Calculated properties

* orthorhombic Cs₅Nb₂S₄Br₉ (space group Immm): DFT-HSE06 calculated direct band gap 2.77 eV
* monoclinic Ba₂PI₂ (space group C2/m): DFT-HSE06 calculated direct band gap 1.55 eV
* cubic tin(II) telluride: DFT-HSE06 calculated direct band gap 0.17 eV [experiment: band gap 0.2 eV]
* orthorhombic Cs₂HfP₂ (space group Ibam): DFT-HSE06 calculated direct band gap 1.46 eV
* NaPdPS4 (space group I4/mcm): DFT-HSE06 calculated direct band gap 2.54 eV
* BaSr(CO3)2 (space group R3m): DFT-HSE06 calculated direct band gap 6.36 eV
* Li3PO4 (space group I-42m): DFT-HSE06 calculated direct band gap 8.59 eV [experiment: Li3PO4 (Pnma): optical gap 8.16 eV (single crystal, 293 K, optical absorption edge at K = 100 cm-1)]
* Sr4Cr3O7 (space group Immm): DFT-r2SCAN calculated direct band gap 0.70 eV